* SiGe [Pmma], -2.4% uniaxial strain along [001]: GW (G0W0 from PBE) computed VBM–CBM gap 0.69 eV; vs experimental value: Si0.5Ge0.5 (alloy, amorphous): optical gap = 1.43 eV (film, hydrogenated a-Si,Ge:H, about 50 at.% Ge, magnetron sputtered, Tauc plot)
* ordered PbS₀.₈₇₅Se₀.₁₂₅ [P2/m]: HSE06 computed VBM–CBM gap 0.89 eV
* BiGaO3 [P63/mmc], at 3 GPa: HSE06@PBE computed VBM–CBM gap 2.45 eV
* ordered Si₂.₅Ge₀.₅N₄ [Pm]: vdW-DF-cx computed VBM–CBM gap 3.92 eV
* MgS2 [R-3m], +3% shear strain between [0001] and [1-100]: GW (G0W0 from PBE) computed VBM–CBM gap 2.40 eV
* Rb3NbO8 [I-42m], on the lattice of K3NbO8: LDA computed VBM–CBM gap 2.81 eV
* GeSi₂N₄ [Pm], (100) in-plane biaxial strain of -3.6%: HSE06@PBE computed VBM–CBM gap 5.56 eV
* ZrSSe [P3m1]: GW (G0W0 from PBE) computed VBM–CBM gap 1.09 eV; vs experimental value: ZrSSe (P-3m1): band gap = 1.46 eV (single crystal, n-type, approximate)
* Ga₂AlN₃ [P3m1]: GW (G0W0 from PBEsol) computed VBM–CBM gap 3.65 eV; vs experimental value: Ga2AlN3 (alloy, P63mc): band gap = 4.09 eV (film, photoluminescence peak)
* CdSnGa4O8 [F-43m]: HSE06@PBE computed VBM–CBM gap 1.35 eV
* BiInSeTe₂, atomically thin sheet: PBE+D3(BJ) computed VBM–CBM gap 0.62 eV
* Ti₆TaVC₄ [Cm], at a pressure of 3 GPa: r2SCAN computed VBM–CBM gap 0.00 eV